| Crystal | Symmetry | measured | Functional | Remark | Result |
|---|---|---|---|---|---|
| Zn2GaMo3O8 | No. 96 | - | r2SCAN+U | - | max. atomic moment 1.73 Bohr magnetons; net magnetization 0.00 T |
| Co2WGa | No. 225 | - | r²SCAN | - | max. atomic moment 1.36 Bohr magnetons; net magnetization 0.69 T; abs(P(E_F)) 91 %; min(E_non-FM) − E_FM 93 meV per magnetic atom |
| LiMoO2 | Fd-3m | - | r2SCAN+U | - | max. atomic moment 1.70 Bohr magnetons; net magnetization 0.00 T; min(E_non-FM) − E_FM -260 meV per magnetic atom |
| Er3Ni13B2 | P6/mmm | - | r²SCAN | 4f moments left out; the magnetic order is undecided | max. atomic moment 0.50 Bohr magnetons; net magnetization 0.00 T; abs(P(E_F)) 0.00 %; min(E_non-FM) − E_FM -2 meV per magnetic atom |
| CoPd7 | No. 139 | - | r²SCAN | - | max. atomic moment 2.36 Bohr magnetons; net magnetization 0.44 T; abs(P(E_F)) 51 %; min(E_non-FM) − E_FM 47 meV per magnetic atom |
| Mn2Ni3Ga | No. 139 | - | r²SCAN | - | max. atomic moment 3.76 Bohr magnetons; net magnetization 1.52 T; abs(P(E_F)) 13 %; min(E_non-FM) − E_FM 19 meV per magnetic atom |
| Ni4VO8 | No. 160 | - | r²SCAN | the magnetic order is undecided | max. atomic moment 1.51 Bohr magnetons; net magnetization 0.00 T |
| Y3MnAl4O12 | Ibca | - | r2SCAN+U | the magnetic order is undecided | max. atomic moment 3.38 Bohr magnetons; net magnetization 0.21 T; min(E_non-FM) − E_FM 0.0 meV per magnetic atom |
| gupeiite (Fe3Si) | - | ordered moment = 1.35 μB (DO3 ordered, for Fe, polarized neutron diffraction), saturation magnetisation = 1.24 T | r²SCAN | - | max. atomic moment 2.65 Bohr magnetons; net magnetization 1.72 T; abs(P(E_F)) 39 %; min(E_non-FM) − E_FM 78 meV per magnetic atom |
| CdFe15TiGe7O32 | No. 8 | - | HSE | the magnetic order is undecided | max. atomic moment 3.49 Bohr magnetons; net magnetization 0.08 T |
| Bi12Ta3ReO28 | No. 1 | - | HSE | the magnetic order is undecided | max. atomic moment 0.79 Bohr magnetons; net magnetization 0.04 T |
| Co2IrPd4 | Amm2 | - | r²SCAN | - | max. atomic moment 2.27 Bohr magnetons; net magnetization 0.78 T; abs(P(E_F)) 54 %; min(E_non-FM) − E_FM 7 meV per magnetic atom |
| Fe3Co2As4 | No. 84 | - | r²SCAN | - | max. atomic moment 3.01 Bohr magnetons; net magnetization 0.86 T; abs(P(E_F)) 3 %; min(E_non-FM) − E_FM 10 meV per magnetic atom |
| Ba8CoFe3S16 | No. 6 | - | r2SCAN+rVV10 | the magnetic order is undecided | max. atomic moment 3.18 Bohr magnetons; net magnetization 0.00 T; abs(P(E_F)) 0.00 %; min(E_non-FM) − E_FM -42 meV per magnetic atom |
| Ag2(BF4)F2 | No. 26 | - | r²SCAN | the magnetic order is undecided | max. atomic moment 0.33 Bohr magnetons; net magnetization 0.09 T; abs(P(E_F)) 100 %; min(E_non-FM) − E_FM 0.0 meV per magnetic atom |
| Co10As3 | No. 194 | - | r²SCAN | - | max. atomic moment 1.89 Bohr magnetons; net magnetization 1.15 T; abs(P(E_F)) 63 %; min(E_non-FM) − E_FM 85 meV per magnetic atom |
| Ni10Cu8O | No. 164 | - | r²SCAN | the magnetic order is undecided | max. atomic moment 0.83 Bohr magnetons; net magnetization 0.38 T; abs(P(E_F)) 58 %; min(E_non-FM) − E_FM 0.0 meV per magnetic atom |
| Co5ZnB2 | No. 140 | - | r²SCAN | the magnetic order is undecided | max. atomic moment 1.27 Bohr magnetons; net magnetization 0.86 T; abs(P(E_F)) 60 %; min(E_non-FM) − E_FM 2 meV per magnetic atom |
| Ni8HfNb15O48 | No. 1 | - | r2SCAN+U | the magnetic order is undecided | max. atomic moment 1.70 Bohr magnetons; net magnetization 0.22 T; min(E_non-FM) − E_FM 0.0 meV per magnetic atom |
| Zr7VFeNi7As8 | No. 6 | - | GGA-PBEsol | the magnetic order is undecided | max. atomic moment 0.82 Bohr magnetons; net magnetization 0.00 T; abs(P(E_F)) 0.00 %; min(E_non-FM) − E_FM -2 meV per magnetic atom |
| Ti27S52 | No. 5 | - | r2SCAN+rVV10 | the magnetic order is undecided | max. atomic moment 0.32 Bohr magnetons; net magnetization 0.01 T; abs(P(E_F)) 7 %; min(E_non-FM) − E_FM 3 meV per magnetic atom |
| Cu2Sb-type MnAlGe | P4/nmm | ordered moment = 1.7 μB (Cu2Sb type, for Mn, M(I) site), saturation magnetisation = 0.369 T (tetragonal, single crystal, 298 K, magnetization curves) | r²SCAN | - | max. atomic moment 2.56 Bohr magnetons; net magnetization 0.62 T; abs(P(E_F)) 46 %; min(E_non-FM) − E_FM 25 meV per magnetic atom |
| SrNi4O8 | No. 166 | - | r2SCAN+U | - | max. atomic moment 1.68 Bohr magnetons; net magnetization 0.00 T; min(E_non-FM) − E_FM -3 meV per magnetic atom |
| YIn30MoSe40S8 | P1 | - | r2SCAN+rVV10 | the magnetic order is undecided | max. atomic moment 1.98 Bohr magnetons; net magnetization 0.02 T; min(E_non-FM) − E_FM 0.0 meV per magnetic atom |
| GdScWO6 | No. 150 | - | BEEF-vdW | the magnetic order is undecided | max. atomic moment 6.82 Bohr magnetons; net magnetization 0.23 T; min(E_non-FM) − E_FM 0.0 meV per magnetic atom |
| Tm8Ni3Pt21 | Fm-3m | - | r²SCAN | 4f moments left out; the magnetic order is undecided | max. atomic moment 0.64 Bohr magnetons; net magnetization 0.05 T; abs(P(E_F)) 27 %; min(E_non-FM) − E_FM 3 meV per magnetic atom |
| Heusler Fe2TiSn | Fm-3m | - | r²SCAN | - | max. atomic moment 2.19 Bohr magnetons; net magnetization 0.00 T; abs(P(E_F)) 0.00 % |
| LiFe2Al | No. 139 | - | r²SCAN | the magnetic order is undecided | max. atomic moment 2.67 Bohr magnetons; net magnetization 0.00 T; abs(P(E_F)) 0.00 %; min(E_non-FM) − E_FM -4 meV per magnetic atom |
| La2TiVO6 | No. 14 | - | r²SCAN | - | max. atomic moment 1.89 Bohr magnetons; net magnetization 0.00 T; min(E_non-FM) − E_FM -41 meV per magnetic atom |
| CeLuSb2 | No. 166 | - | r²SCAN | the magnetic order is undecided | max. atomic moment 1.03 Bohr magnetons; net magnetization 0.00 T; abs(P(E_F)) 0.00 %; min(E_non-FM) − E_FM -2 meV per magnetic atom |
| FeIr8 | No. 139 | - | r²SCAN | - | max. atomic moment 3.07 Bohr magnetons; net magnetization 0.17 T; abs(P(E_F)) 17 %; min(E_non-FM) − E_FM 103 meV per magnetic atom |
| FeCoSi4 | No. 123 | - | r²SCAN | - | max. atomic moment 0.90 Bohr magnetons; net magnetization 0.00 T; abs(P(E_F)) 0.00 %; min(E_non-FM) − E_FM -13 meV per magnetic atom |